Computed values

formula & space group & method & result & expt. \\
\hline
hexagonal MoWSe$_2$S$_2$ & No. 187 & HSE & computed direct band gap 1.47 eV; computed SOC-corrected band gap 1.22 eV; computed direct band gap with SOC 1.32 eV & MoWSe2S2 (alloy, P63/mmc): optical gap 1.74 eV (nanostructure, UV-Vis absorbance) \\
orthorhombic Bi$_4$O$_4$Se$_3$ & No. 38 & r2SCAN shifted to the HSE06 gap + SOC & computed absorption onset energy minus bandgap 0.52 eV; absorption threshold for vertical transitions at α = 10 μm⁻¹ 1.96 eV; absorption coefficient at 589 nm from direct transitions 18 per μm; theoretical maximum power conversion efficiency of a 0.5 μm thick solar cell from direct absorption 15.6 % & - \\
Sc2RuZn3 & P63/mmc & r²SCAN & unscreened Drude plasma frequency ħω_p 3.93 eV; unscreened plasma energy (minimum over polarisation directions) 3.77 eV; lowest bulk plasmon energy 14.56 eV; −Re(ε)/Im(ε) at a wavelength of 633 nm 0.05; solar-weighted absorptance of an optically thick sample 39 %; visible light transmittance of a 10 nm film 21 % & - \\
La2CuAgAs2O2 & P-4m2 & r²SCAN & minimum La–O interatomic distance 2.39 angstrom; minimum Ag–As interatomic distance 2.54 angstrom; minimum Cu–As interatomic distance 2.54 angstrom & - \\
trigonal Sn$_2$CoBa$_3$O$_9$ & No. 164 & r²SCAN & mean Co spin magnetic moment including the spin polarization it induces 4.89 Bohr magnetons & - \\
trigonal SnAgLiCl$_6$ & No. 163 & r²SCAN & VB1–VB2 splitting 0.00 eV & - \\
monoclinic AcRb$_2$CsF$_6$ & No. 12 & r²SCAN & hole effective mass at 4° from the normal to the bc plane 3.7 m_e; hole effective mass m$_h$* at 4° from [001] 12 m_e; hole effective mass along [010] 18 m_e & - \\
monoclinic SnAuSe$_4$ & No. 12 & r2SCAN+rVV10 & plasma energy ħω_p 5.16 eV; v$_F$,rms 9.33 ×10⁵ m/s; ρ$_{0λ}$ product 17.7 ×10⁻¹⁶ Ω m²; smallest principal plasma frequency 1.70 eV; ħω_p (max) 6.44 eV; ρλ product along the best axis 11.5 ×10⁻¹⁶ Ω m² & - \\
MnRhZnGa & F-43m & r²SCAN & ΔH$_f$ -0.43 eV/atom & - \\
Ti4NbMn5 & P4/mmm & r²SCAN & log-log slope of magnetic moment versus volume 3.05; bulk modulus (K) 110 GPa & - \\
Ti4CuAlN2 & P-6m2 & r²SCAN & PDOS(E$_F$) of titanium 3d orbitals per eV per atom of Ti 0.81; PDOS(E$_F$) of copper 3d orbitals per eV per atom of Cu 0.21; PDOS(E$_F$) of aluminum 3p orbitals per eV per atom of Al 0.12; PDOS(E$_F$) of nitrogen 2p orbitals per eV per atom of N 0.053 & - \\
trigonal BiBaIO$_6$ & No. 149 & r²SCAN & K$_0$ 72 GPa & - \\